Simulation summary

| compound | space group | system | functional | remark | result | lab value |
|---|---|---|---|---|---|---|
| tetragonal Ba₅Ga | P4/mmm | La dopant on a Ba site (site 2 of 3), 1 in 20 | WC | - | D(E) averaged from about 0.4 eV below to about 0.4 eV above EF 1.369 states/eV per atom | - |
| rhombohedral Sc₈Si₃Te₄Se | R3̄m | neutral Te-site vacancy (site 1 of 2), 32-atom cell | DFT-r2SCAN | - | D(E) averaged from about 0.4 eV below to about 0.4 eV above EF 0.389 states/eV per atom | - |
| B2 LaAg | - | In dopant on an Ag site, 1 in 16 | AM05 | - | D(E) averaged from about 0.4 eV below to about 0.4 eV above EF 1.121 states/eV per atom | - |
| orthorhombic Pt₂PdGe | Fmmm | neutral Ge-on-Pd antisite, 32-atom cell | DFT-PBEsol | - | D(E) averaged from about 0.4 eV below to about 0.4 eV above EF 0.414 states/eV per atom | - |
| tetragonal CrGeO₄ | I4₁md | neutral O-site vacancy (next to 2 Cr and 1 Ge), 36-atom cell | DFT-r2SCAN | - | D(E) averaged from about 0.4 eV below to about 0.4 eV above EF 0.198 states/eV per atom; spin polarisation of the electronic states near the Fermi level 100 %; M_tot per cell 14 Bohr magnetons; max. atomic spin moment ms 2.124 Bohr magnetons | - |
| TaRhSi | Pnma | - | DFT-HSE06 | - | D(E) averaged from about 0.4 eV below to about 0.4 eV above EF 0.188 states/eV per atom | - |
| antiperovskite Co₃PdN | - | - | DFT-r2SCAN | - | D(E) averaged from about 0.4 eV below to about 0.4 eV above EF 0.623 states/eV per atom; spin polarisation of the electronic states near the Fermi level -76.22 %; max. atomic spin moment ms 1.794 Bohr magnetons | Co3PdN (Pm-3m): ordered moment = 1.2 μB (film, for Co, magnetometry) |
| Fe5Ga2Si | I4/mmm | - | DFT-PBEsol | - | D(E) averaged from about 0.4 eV below to about 0.4 eV above EF 0.831 states/eV per atom; spin polarisation of the electronic states near the Fermi level 19.97 %; Voigt–Reuss–Hill shear modulus 122.4 GPa; modulus of elasticity (Hill average) 312.8 GPa; C11 415.1 GPa; C12 123.0 GPa | - |
| monoclinic LaZn₅Ga₇ | C2 | neutral O at an interstitial site, 26-atom cell | r2SCAN+rVV10 | - | D(E) averaged from about 0.4 eV below to about 0.4 eV above EF 0.336 states/eV per atom | - |
| monoclinic Pd₇CuAu | Cm | - | DFT-PBEsol | - | D(E) averaged from about 0.4 eV below to about 0.4 eV above EF 1.372 states/eV per atom; Voigt–Reuss–Hill shear modulus 55.84 GPa; modulus of elasticity (Hill average) 153.1 GPa; highest Gamma-point phonon wavenumber of the calculated cell 211.2 cm-1; Pd₇Cu₂–Pd₇Au₂ mixing energy (C2/m endmembers as reference) -1.215 meV/atom; νH 0.370 | - |
| CrB-type ScSi | Cmcm | Pb substituting for Sc, 1 in 14 | r2SCAN+SOC | - | D(E) averaged from about 0.4 eV below to about 0.4 eV above EF 0.493 states/eV per atom | - |
| hexagonal YbCu₂ | P6₃/mmc | Mn dopant on a Cu site (site 1 of 2), 1 in 24 | r2SCAN+rVV10 | doubtful: the average over energy may be far from the value at the Fermi level itself, and can even change the other way | D(E) averaged from about 0.4 eV below to about 0.4 eV above EF 2.554 states/eV per atom; spin polarisation of the electronic states near the Fermi level -7.11 % | - |
| tetragonal Mo₃B₂ | P4/mbm | Gd dopant on a Mo site (12-fold site), 1 in 18 | DFT-HSE06 | - | D(E) averaged from about 0.4 eV below to about 0.4 eV above EF 0.410 states/eV per atom; spin polarisation of the electronic states near the Fermi level -0.90 %; M_tot per cell 7.174 Bohr magnetons; max. atomic spin moment ms 7.038 Bohr magnetons | - |
| tetragonal MnAgIn₂Te₄ | I4̄2m | Mo dopant on a Mn site, 1 in 4 | DFT-PBEsol | - | D(E) averaged from about 0.4 eV below to about 0.4 eV above EF 0.399 states/eV per atom; spin polarisation of the electronic states near the Fermi level -27.84 %; M_tot per cell 13.07 Bohr magnetons; max. atomic spin moment ms 4.053 Bohr magnetons | - |
| monoclinic Sr₅CaZn₆ | C2/m | La dopant on a Sr site (site 3 of 3), 1 in 15 | DFT-PBEsol | - | D(E) averaged from about 0.4 eV below to about 0.4 eV above EF 0.687 states/eV per atom | - |
| tetragonal Ca₂Ru₃CoB₄ | P4̄m2 | - | DFT-PBEsol | - | D(E) averaged from about 0.4 eV below to about 0.4 eV above EF 0.485 states/eV per atom | - |
| trigonal TaSi₂ | P3₂12 | La dopant on a Ta site, 1 in 9 | HSEsol+SOC | - | D(E) averaged from about 0.4 eV below to about 0.4 eV above EF 0.220 states/eV per atom | - |
| orthorhombic Ba₂Pt₃Ga | Pmm2 | - | BEEF-vdW | - | D(E) averaged from about 0.4 eV below to about 0.4 eV above EF 0.509 states/eV per atom | - |
| monoclinic Pd₅Se₂ | C2/c | - | DFT-PBEsol | - | D(E) averaged from about 0.4 eV below to about 0.4 eV above EF 0.653 states/eV per atom; Voigt–Reuss–Hill shear modulus 28.79 GPa; modulus of elasticity (Hill average) 81.21 GPa; νH 0.410; longitudinal sound velocity vl (polycrystalline) 4.284 km s⁻¹; speed of sound (shear waves, polycrystal) 1.669 km s⁻¹ | - |
| Y2Ir3Rh | R-3m | Au substituting for Rh, 1 in 4 | DFT-HSE06 | - | D(E) averaged from about 0.4 eV below to about 0.4 eV above EF 0.506 states/eV per atom | - |
| triclinic Ca₃Cu₈Ga₃ | P1̄ | - | r2SCAN+rVV10 | - | D(E) averaged from about 0.4 eV below to about 0.4 eV above EF 0.394 states/eV per atom | - |
| MoPt2-type WPt₂ | - | - | DFT-HSE06 | - | D(E) averaged from about 0.4 eV below to about 0.4 eV above EF 0.408 states/eV per atom | - |
| monoclinic Mo₂Co₃Pt₄ | C2/m | - | DFT-PBEsol | - | D(E) averaged from about 0.4 eV below to about 0.4 eV above EF 0.923 states/eV per atom; spin polarisation of the electronic states near the Fermi level -36.40 %; Voigt–Reuss–Hill shear modulus 132.8 GPa; modulus of elasticity (Hill average) 343.5 GPa; highest Gamma-point phonon wavenumber of the calculated cell 244.3 cm-1; max. atomic spin moment ms 1.293 Bohr magnetons | - |
| monoclinic La₆Rh₁₀Pt₂Ga₃As₉ | C2 | close pair | optB88-vdW | - | D(E) averaged from about 0.4 eV below to about 0.4 eV above EF 0.606 states/eV per atom | - |